First-principles data

Compound & Space group & Functional & Volume [Å³ per atom] & observed \\
\hline
orthorhombic La3Ni4Si4 & Immm & DFT (r2SCAN) & 18.5 & - \\
tetragonal LaAg6Zn2 & P4/mmm & DFT (r2SCAN) & 19.2 & - \\
hexagonal NdNiAl & P-62m & DFT (r2SCAN) & 19.3 & - \\
orthorhombic Cs2AgHgBr5 & Cmc2_1 & r²SCAN+rVV10 & 35.9 & - \\
tetragonal ScMnRuSi2 & I-4m2 & DFT (r2SCAN) & 15.3 & - \\
monoclinic C5H12ClN & P2_1/c & r²SCAN+rVV10 & 8.7 & volume 9.64 Å³/atom (291 K, diffraction) \\
orthorhombic Ca5ScMg6 & Immm & DFT (r2SCAN) & 29.8 & - \\
orthorhombic LiEu2RhN2 & Pmmm & DFT (r2SCAN) & 17.0 & - \\
cubic ScIrPdAl & F-43m & DFT (r2SCAN) & 15.4 & - \\
monoclinic Y(SO4)(OH) & P2_1/c & DFT (r2SCAN) & 11.1 & volume 11.06 Å³/atom (293 K, diffraction) \\
orthorhombic Np3O8 & Cmmm & r²SCAN+U & 15.1 & - \\
rhombohedral BaNiIrCu & R3m & DFT (r2SCAN) & 21.0 & - \\
C10H16CaCuO10 & P-1 & r²SCAN+rVV10 & 9.3 & - \\
RbNaGa2H8 & R-3 & DFT (r2SCAN) & 15.2 & - \\
Y3Mn2Sn7 & Cmmm & DFT (r2SCAN) & 24.8 & - \\
tetragonal FeCo2NiN & P4/mmm & DFT (r2SCAN) & 10.3 & - \\